delta′-NbN [P63/mmc], Si substituting for Nb, 1 in 18 by HSEsol => average DOS within approximately ±0.4 eV of the Fermi level 0.172 states/eV per atom
ScRhCuSi2(100) surface [#119], film thickness 5.7 Å by HSE06 => calculated bandgap 0.0 eV
CeCo2P2 [#139] by PBEsol => a-axis lattice constant 3.835 angstrom, length of lattice vector c 9.414 angstrom [lab value: a = 3.889, c = 9.533 Å (2 K, neutron powder diffraction)]
BaPtNiAl5 [#44] by PBEsol => softest optical mode frequency at q = 0 (negative if unstable) 77.70 cm⁻¹
Cd2Zn3Se5(11-20) surface [#160], film thickness 4.1 Å by HSE06 => VBM depth below vacuum 6.4 eV
Hf3ZrS8, Se dopant on a S site (Se_S) (next to 2 Hf and 1 Zr) in a sheet, substitution level 1/24 by mTASK => VBM depth below vacuum 6.8 eV
TiMoSe4 [#12] by r²SCAN+rVV10 => average volume per atom 21 Å³ per atom
YbMnSb2 [#129], Mo dopant on a Mn site (Mo_Mn), substitution level 1/8 by PBEsol => substitutional energy 0.5 eV
Pt5Se6Te4 [#164], Nb dopant on a Pt site (Nb_Pt) (next to 3 Se and 3 Te), substitution level 1/20 by rVV10 => substitutional energy 0.2 eV
Fe7B3 [#186], neutral B-on-Fe antisite (B_Fe) (site 1 of 3), supercell of 40 atoms by HSE06 => average DOS within approximately ±0.4 eV of the Fermi level 0.271 states/eV per atom, spin polarization near EF -27.89 %, net spin magnetisation per cell 67.12 μB, largest atomic spin magnetic moment 2.882 μB
β-ZrSi [Cmcm], (100) surface, 5.6 Å film by HISS => calculated bandgap 0.0 eV [lab value: bulk ZrSi (B27, Pnma): band gap = 0 eV (metallic, no gap)]
Hf8C3N2 [C2/m], B substituting for C (site 2 of 2), 1 in 6 by PET-OMat-S (machine-learned potential) => substitutional energy 1.1 eV
Fe4CoAl(101) surface [#123], film thickness 10.7 Å by r2SCAN => vacuum work function 4.1 eV
double perovskite MgLa2GeO6, As dopant on an O site (As_O), substitution level 1/18 by PBEsol => substitutional energy 7.5 eV
Rb2NaRhCl6(10-10) surface [#164], film thickness 12.0 Å by SG4 => calculated bandgap 1.9 eV
KNaRu2O6 [#15] by HSE06 (remark: not the ground state; doubtful) => me* 3.99 m₀
Ni2HfGe2(100) surface [#139], film thickness 5.7 Å by PBEsol => vacuum work function 4.6 eV
fluorite-type CoSi2 [#225], Re dopant on a Si site (Re_Si), substitution level 1/16 by r2SCAN => average DOS within approximately ±0.4 eV of the Fermi level 0.296 states/eV per atom
ZnBi2O4 [C2/m], Pb substituting for Bi, 1 in 8 by r2SCAN => a-axis lattice constant 10.33 angstrom, lattice constant b 3.419 angstrom, length of lattice vector c 6.602 angstrom, relative change in volume per atom -0.778 %
BaSn2O3 [#29], N dopant on an O site (N_O) (site 2 of 3), substitution level 1/12 by rMS-RPBEl => net spin magnetisation per cell 0.946 μB, largest atomic spin magnetic moment 0.167 μB
TaMoCo4 [#12], neutral Co-on-Mo antisite (Co_Mo), vs. pure elements, 36 atoms/cell by r²SCAN+rVV10 (remark: doubtful: it includes the strain energy of another functional's geometry) => formation energy 0.5 eV
Nb5Cu [#123] by r2SCAN => average DOS within approximately ±0.2 eV of the Fermi level 0.959 states/eV per atom
Mg5Rh4Pd(110) surface [#123], film thickness 6.6 Å by r2SCAN => γ_surf 1.7 J m⁻²
Ca2Bi3 [C2/m] by PBEsol => average DOS within approximately ±0.2 eV of the Fermi level 0.468 states/eV per atom, G_VRH 12.64 GPa, Young's modulus E in the Hill approximation 34.44 GPa, polycrystalline Poisson's ratio ν (Hill average) 0.362, aggregate compressional wave velocity VP 2.793 km s⁻¹, speed of sound (shear waves, polycrystal) 1.299 km s⁻¹